{"formula": "orthorhombic PtSi", "xc": "PBEsol", "heat of formation [eV per atom]": -0.7, "observed": "formation enthalpy = -120 kJ/mol, or -0.62 eV/atom (298.15 K)"}
{"formula": "Ga3AlAs4", "sg": "Cm", "case": "(010) surface, 8.1 Å film", "xc": "PBEsol", "remark": "doubtful: it includes the strain energy of another functional's geometry", "E_surf [J m-2]": 0.6}